MoVNb (P3m1) by r2SCAN => calculated density 8.506 g/cm3, mean nearest-neighbour distance 2.684 Å, lattice parameter along the a axis 4.379 Å, unit-cell edge length c 2.819 Å, mean distance d_avg of the 8 nearest atoms from the V site 2.731 Å
TiHf3CN3 (P3m1) by r2SCAN => calculated density 11.66 g/cm3, mean nearest-neighbour distance 2.227 Å, lattice parameter along the a axis 3.121 Å, unit-cell edge length c 10.77 Å, mean distance d_avg of the 6 nearest atoms from the Ti site 2.198 Å
PbGeP2 (I-42d) by r2SCAN => calculated density 5.924 g/cm3, mean nearest-neighbour distance 2.482 Å, lattice parameter along the a axis 6.774 Å, unit-cell edge length c 8.353 Å, mean distance d_avg of the 4 nearest atoms from the Pb site 2.955 Å
NiV2 (P-3m1) by r2SCAN => calculated density 7.266 g/cm3, mean nearest-neighbour distance 2.461 Å, lattice parameter along the a axis 4.107 Å, unit-cell edge length c 5.025 Å, mean distance d_avg of the 8 nearest atoms from the Ni site 2.530 Å
CsRbGaInO4 (P2/m) by r2SCAN => calculated density 6.392 g/cm3, mean nearest-neighbour distance 2.298 Å, lattice parameter along the a axis 5.616 Å, b-axis lattice constant 3.307 Å, unit-cell edge length c 6.811 Å, interaxial angle β in the conventional cell 106.5 °
SnZn2AuCa (I4mm) by r2SCAN => calculated density 7.542 g/cm3, mean nearest-neighbour distance 2.759 Å, lattice parameter along the a axis 4.281 Å, unit-cell edge length c 11.69 Å, mean distance d_avg of the 5 nearest atoms from the Sn site 2.702 Å
Ga6PdY (P4/mmm) by PBEsol => calculated density 7.058 g/cm3, mean nearest-neighbour distance 2.581 Å, lattice parameter along the a axis 4.274 Å, unit-cell edge length c 7.903 Å, mean distance d_avg of the 16 nearest atoms from the Y site 3.296 Å
MgGaZnTa (I-4m2) by r2SCAN => calculated density 8.665 g/cm3, mean nearest-neighbour distance 2.834 Å, lattice parameter along the a axis 4.062 Å, unit-cell edge length c 7.906 Å, mean distance d_avg of the 12 nearest atoms from the Mg site 2.847 Å
CdSe (P3121) by r2SCAN => calculated density 6.271 g/cm3, mean nearest-neighbour distance 2.645 Å, lattice parameter along the a axis 4.209 Å, unit-cell edge length c 9.908 Å, mean distance d_avg of the 4 nearest atoms from the Se site 2.696 Å [expt.: CdSe (cadmoselite, wurtzite type, P63mc): density 5.66 g/cm³ (X-ray density)]
wurtzite mercuric sulfide (P6_3mc) by r2SCAN => calculated density 7.411 g/cm3, mean nearest-neighbour distance 2.565 Å, lattice parameter along the a axis 4.195 Å, unit-cell edge length c 6.841 Å, mean separation ⟨d⟩ between mercury and its 4 closest neighbors 2.568 Å [expt.: HgS (alpha, P3121): density 8.1 g/cm³ (298 K)]
ZrAu2Cl6 (P-3m1) by r2SCAN => calculated density 3.639 g/cm3, mean nearest-neighbour distance 2.447 Å, lattice parameter along the a axis 7.617 Å, unit-cell edge length c 6.338 Å, mean separation ⟨d⟩ between gold and its 12 closest neighbors 4.065 Å
CsO4I (I4_1/amd) by HSE06 => calculated density 3.848 g/cm3, mean nearest-neighbour distance 1.995 Å, lattice parameter along the a axis 6.139 Å, mean separation ⟨d⟩ between iodine and its 4 closest neighbors 1.764 Å [expt.: CsO4I (H0_4, Pnma): density 4.259 g/cm³]
Cr2FeCoAl8 (I4/mmm) by PBEsol (remark: not the ground state) => calculated density 4.568 g/cm3, mean nearest-neighbour distance 2.522 Å, lattice parameter along the a axis 4.267 Å, unit-cell edge length c 17.36 Å, mean distance d_avg of the 8 nearest atoms from the Cr site 2.554 Å
Al2Ru5W2Ti (P4/mmm) by r2SCAN => calculated density 11.49 g/cm3, mean nearest-neighbour distance 2.600 Å, lattice parameter along the a axis 3.005 Å, unit-cell edge length c 15.60 Å, mean distance d_avg of the 14 nearest atoms from the W site 2.850 Å
ScAl3Ir4 (Im-3m) by PBEsol => calculated density 13.23 g/cm3, mean nearest-neighbour distance 2.632 Å, lattice parameter along the a axis 6.079 Å, mean separation ⟨d⟩ between scandium and its 8 closest neighbors 2.632 Å, mean separation ⟨d⟩ between aluminum and its 8 closest neighbors 2.632 Å
InAuZr (F-43m) by r2SCAN => calculated density 9.895 g/cm3, mean nearest-neighbour distance 2.801 Å, lattice parameter along the a axis 6.468 Å, mean distance d_avg of the 4 nearest atoms from the Zr site 2.801 Å
Sc3SbBi2 (P-3m1) by r2SCAN => calculated density 7.031 g/cm3, mean nearest-neighbour distance 2.973 Å, lattice parameter along the a axis 4.216 Å, unit-cell edge length c 10.35 Å, mean distance d_avg of the 6 nearest atoms from the Sc site 2.984 Å
ZnCuHf4N2 (P-6m2) by r2SCAN => calculated density 11.88 g/cm3, mean nearest-neighbour distance 2.389 Å, lattice parameter along the a axis 3.207 Å, unit-cell edge length c 13.67 Å, mean distance d_avg of the 12 nearest atoms from the Cu site 2.999 Å
V2WC2 (R3m) by r2SCAN => calculated density 9.763 g/cm3, mean nearest-neighbour distance 2.059 Å, lattice parameter along the a axis 2.946 Å, unit-cell edge length c 21.03 Å, V-site bond distance averaged over the first neighbor shell 2.066 Å
AgCu2Al (Ama2) by r2SCAN => calculated density 7.963 g/cm3, mean nearest-neighbour distance 2.605 Å, lattice parameter along the a axis 4.351 Å, b-axis lattice constant 9.386 Å, unit-cell edge length c 5.351 Å, mean distance d_avg of the 12 nearest atoms from the Al site 2.684 Å
CuTaGe (P4/nmm) by r2SCAN => calculated density 12.04 g/cm3, mean nearest-neighbour distance 2.501 Å, lattice parameter along the a axis 3.592 Å, unit-cell edge length c 6.777 Å, mean distance d_avg of the 9 nearest atoms from the Ta site 2.852 Å
CuAlO2 (R-3m) by r2SCAN => calculated density 5.513 g/cm3, mean nearest-neighbour distance 2.014 Å, lattice parameter along the a axis 2.803 Å, unit-cell edge length c 16.27 Å, mean separation ⟨d⟩ between copper and its 6 closest neighbors 2.360 Å [expt.: density 5.104 g/cm³ (rhombohedral, X-ray), a = 2.863, c = 16.979 Å (diffraction)]
SnAs2S2Te2 (R3m) by r2SCAN+rVV10 => calculated density 5.585 g/cm3, mean nearest-neighbour distance 2.755 Å, lattice parameter along the a axis 3.957 Å, unit-cell edge length c 38.67 Å, mean distance d_avg of the 6 nearest atoms from the As site 2.725 Å
MoMg3As4 (Pmn2_1) by HSE06 => calculated density 3.732 g/cm3, mean nearest-neighbour distance 2.461 Å, lattice parameter along the a axis 8.392 Å, b-axis lattice constant 7.299 Å, unit-cell edge length c 6.807 Å, mean distance d_avg of the 4 nearest atoms from the As site 2.574 Å